Calculated properties

crystal & space group & method & result & experiment \\
\hline
alpha-LiAlO$_{2}$ & - & PET-OMAD-S (machine-learned potential) & volume 8.0 Å³ per atom & LiAlO2 (P41212): volume = 10.52 Å³/atom (diffraction) \\
delafossite CuScO$_{2}$ & R-3m, no. 166 & LDA (VWN) & computed smallest direct gap 2.200 eV & optical gap = 3.88 eV (3-layer polytype, powder, UV-vis absorption spectra) \\